Calculated properties

| compound | space group | system | theory | remark | result | observed |
|---|---|---|---|---|---|---|
| CoSe | R3m | P_Se, 1 in 15 | PET-OMat-S (machine-learned potential) | - | substitutional energy -0.40 eV | - |
| Pd2AuZn | Fm-3m | (110) surface, 4.4 Å film | HSE06 hybrid DFT | - | work function 4.97 eV | - |
| Rb₂N₃I | P4/mbm | As_N (5-fold site), 1 in 12 | r2SCAN meta-GGA | - | calculated maximum gap around the Fermi energy 2.829 eV; calculated highest occupied to lowest unoccupied eigenvalue gap 2.829 eV | - |
| YSc₂Al₃N₆ | P2/m | - | PET-MAD-S 1.6 (machine-learned potential) | - | Debye temperature from elastic constants 833.9 K | - |
| IrCoCuSi | F4̄3m | V_Ir⁰, 32-atom cell | r2SCAN meta-GGA | - | electronic density of states near the Fermi level (within about 0.4 eV) 0.597 states/eV per atom | - |
| Sn₃Ge₄Si₅ | Cm | Sb_Sn (next to 2 Ge, 1 Si and 1 Sn), 1 in 6 | r2SCAN meta-GGA | - | electronic density of states near the Fermi level (within about 0.4 eV) 0.203 states/eV per atom | - |
| PbPtF₆ | R3̄m | - | r2SCAN meta-GGA | - | calculated band-gap energy 2.29 eV | - |
| CsRbNiCl5 | Imm2 | - | DD-r2SCANH | - | magnetization M 0.12 μ_B/atom | - |
| La2ZnCrO6 | R-3 | (11-20) surface, 5.5 Å film | DFT (PBEsol) | - | E_surf 0.87 J m-2 | - |
| Sr2Ta2O7 | C2/m | - | GW (G₀W₀@r2SCAN) | - | calculated minimum direct energy gap 6.382 eV | Sr2Ta2O7 (Cmcm): band gap = 4.6 eV |
| KFeMo₂O₈ | P3̄m1 | Kᵢ⁰, 36-atom cell | HSE06 hybrid DFT | - | calculated maximum gap around the Fermi energy 3.272 eV; calculated highest occupied to lowest unoccupied eigenvalue gap 0.000 eV; total spin magnetic moment of the cell 14 Bohr magnetons; max. atomic spin moment m_s 4.037 Bohr magnetons | - |
| RbLiTe | P4/nmm | - | r2SCAN meta-GGA | doubtful | orientationally averaged effective hole mass (harmonic average) 0.837 m_e | - |
| LaY₂Fe₉ | R3̄m | - | r2SCAN meta-GGA | - | heat of formation 0.06 eV/atom | - |
| Sr₂Fe₂OSe₂F₂ | I4/mmm | - | HSE06 hybrid DFT | doubtful | calculated band-gap energy 1.45 eV | - |
| BaIrAl4 | Pmma | - | DFT-LDA | - | electronic density of states near the Fermi level (within about 0.4 eV) 0.354 states/eV per atom | - |
| MoPt₂Si₂Ge | Pmc2₁ | - | DFT (PBEsol) | - | compression modulus 202 GPa | - |